* hexagonal CaHgO2 (#194): HSE electron effective mass 0.84 m₀
* monoclinic ZrWSe2Te2 (#10): rVV10 lowest q = 0 optical phonon frequency ν_opt (minus sign if imaginary) 51.20 1/cm
* rhombohedral NaMoCl6 (#148), +3% uniaxial strain along [0001]: r2SCAN+SOC computed band-gap energy 0.0 eV
* HfTiAu2 (P4mm), -2.25% biaxial strain in the (001) plane: PET-MAD-S 1.6 (machine-learned potential) lowest q = 0 optical phonon frequency ν_opt (minus sign if imaginary) 100.3 1/cm
* Al2SnTe (I-42d): PBEsol+D3 electron effective mass 0.34 m₀
* rhombohedral Sr2Au3Ge (#166), -1.5% biaxial strain in the (0001) plane: HISS electronic DOS in a window of about ±0.2 eV centered on the Fermi energy 0.404 states/eV per atom, E_strain 1.789 meV per atom, mean in-plane stress σ_∥ (positive = tensile) -0.859 GPa
* tetragonal Lu3O4Br (#123), on the lattice of La3O4Br: DD-r2SCANH computed E_g (direct) 4.841 eV
* hexagonal scandium antimonide (#194), at 0.5 GPa: r²SCAN phonon-limited in-plane resistivity ρ_ab at room temperature 18.80 μΩ cm, 300 K lattice-scattering resistivity along c 30.46 μΩ cm, λ_ep 0.084, electron mean free path (EMFP) at room temperature 27.51 nm
* rhombohedral lanthanum fluoride selenide (#166), on the lattice of LaSF: LC-ωPBE computed E_g (direct) 8.598 eV; vs measured: unstrained LaSeF (P4/nmm): band gap = 2.2 eV
* orthorhombic BSeCl (#38), +2% uniaxial strain along [010]: r2SCAN+D3(BJ) lowest q = 0 optical phonon frequency ν_opt (minus sign if imaginary) 59.60 1/cm
* MnPt3O6 (Cmmm): GGA-PBEsol (remark: not the ground state) enthalpy of formation -0.8 eV/atom
* orthorhombic palladium tetrafluoride (#43), +2.4% biaxial strain in the (001) plane, other dimensions held: r²SCAN (remark: without LO-TO splitting) highest phonon wavenumber at q = 0 (without LO–TO splitting) 666 1/cm
* tetragonal cobalt distannide (#140), +1.2% uniaxial strain along [100]: r2SCAN+SOC electronic DOS in a window of about ±0.2 eV centered on the Fermi energy 0.446 states/eV per atom, E_strain 1.549 meV per atom, uniaxial stress (tension positive) 2.342 GPa
* Ba5AsP7 (Cm): GGA-PBEsol (remark: doubtful) direction-averaged optical dielectric constant 10.73, orientationally averaged refractive index in the long-wavelength limit 3.275
* tetragonal PdPt3 (#139): HSE (remark: without LO-TO splitting) highest phonon wavenumber at q = 0 (without LO–TO splitting) 207 1/cm
* trigonal BaSrCu2Ga2 (#164): WC electronic DOS in a window of about ±0.2 eV centered on the Fermi energy 0.935 states/eV per atom
* cubic aluminum arsenide (#205): MS1 cell volume per atom 21 Å³ per atom; vs measured: AlAs (F-43m): volume = 22.67 Å³/atom (diffraction)
* rhombohedral ScGaAl2N4 (#160): AM05 (remark: doubtful: it includes the strain energy of another functional's geometry) enthalpy of formation -1.3 eV/atom
* orthorhombic Zr2AgIn (#65): r²SCAN cell volume per atom 21 Å³ per atom
* CsBaBr3 (Pnma): PET-OMat-S (machine-learned potential) Hill shear modulus 6.39 GPa, E_VRH 16.60 GPa, Poisson's ratio (Hill) 0.299, polycrystalline longitudinal elastic wave velocity v_l 2.393 km/s, polycrystalline transverse sound velocity 1.281 km/s, Θ_D (elastic) 121.1 K
* monoclinic zirconium disilicide (#11): r²SCAN cell volume per atom 17 Å³ per atom; vs measured: ZrSi2 (Cmcm): volume = 16.79 Å³/atom (diffraction)
* CaAuLi (Imm2), at 3 GPa: BEEF-vdW electronic DOS in a window of about ±0.2 eV centered on the Fermi energy 0.471 states/eV per atom
* LaRu2In2B (P4/mmm): PET-OMat-S (machine-learned potential) enthalpy of formation -0.3 eV/atom
* Cs4AgI3 (Cmmm), at 8 GPa: GGA-PBEsol cell volume per atom 36 Å³ per atom